{"compound": "FeCo3Pd", "space_group": "P-1", "system": "+0.5% uniaxial strain along [010]", "method": "DFT-PBEsol", "a [Å]": 5.674, "b [Å]": 6.696, "c-axis length [Å]": 6.728, "crystallographic density D_x [g/cm3]": 9.739, "⟨d_NN⟩ [Å]": 2.456, "shortest Fe nearest-neighbour distance [Å]": 2.430}
{"compound": "C4H10N4O2", "space_group": "P-1", "system": "at 4 GPa", "method": "HSE06+D3", "a [Å]": 4.862, "b [Å]": 7.488, "c-axis length [Å]": 8.482, "crystallographic density D_x [g/cm3]": 1.712, "⟨d_NN⟩ [Å]": 1.085, "shortest N nearest-neighbour distance [Å]": 1.007, "experiment": "C4H10N4O2 (P-1): a = 5.112, b = 7.944, c = 9.247 Å (295 K, X-ray diffraction, on the paper's own axes)"}
{"compound": "Li7 Rh1", "space_group": "Fm-3m", "method": "DFT-r2SCAN", "a [Å]": 7.924, "crystallographic density D_x [g/cm3]": 2.022, "⟨d_NN⟩ [Å]": 2.801, "shortest Li nearest-neighbour distance [Å]": 2.801, "largest Li–ligand distance in the first coordination shell [Å]": 2.801}
{"compound": "Ca2 Mn1 O3", "space_group": "Immm", "method": "DFT-PBEsol", "a [Å]": 3.272, "b [Å]": 4.684, "c-axis length [Å]": 9.789, "crystallographic density D_x [g/cm3]": 4.053, "⟨d_NN⟩ [Å]": 2.271}
{"compound": "Co7 V3", "space_group": "C2/m", "method": "DFT-r2SCAN", "a [Å]": 12.75, "b [Å]": 3.497, "c-axis length [Å]": 4.941, "crystallographic density D_x [g/cm3]": 8.748, "⟨d_NN⟩ [Å]": 2.418, "β angle of the conventional unit cell [degrees]": 103.0}
{"compound": "InS", "space_group": "Pnnm", "system": "+1% uniaxial strain along [001]", "method": "DFT-HSE06", "a [Å]": 4.866, "b [Å]": 10.56, "c-axis length [Å]": 3.994, "crystallographic density D_x [g/cm3]": 4.756, "⟨d_NN⟩ [Å]": 2.515, "shortest In nearest-neighbour distance [Å]": 2.515, "experiment": "InS (Pnnm): a = 4.443, b = 10.642, c = 3.94 Å (diffraction, on the paper's own axes); unstrained InS (orthorhombic, Pnnm): density = 5.2 g/cm³ (298 K)"}
{"compound": "Cr1 Cs2 O8 V2", "space_group": "Pba2", "method": "PBE+U", "a [Å]": 8.964, "b [Å]": 9.142, "c-axis length [Å]": 6.211}
{"compound": "CaGaSn", "space_group": "P63/mmc", "method": "DFT-PBEsol", "a [Å]": 4.463, "c-axis length [Å]": 17.27, "crystallographic density D_x [g/cm3]": 5.092, "⟨d_NN⟩ [Å]": 2.853}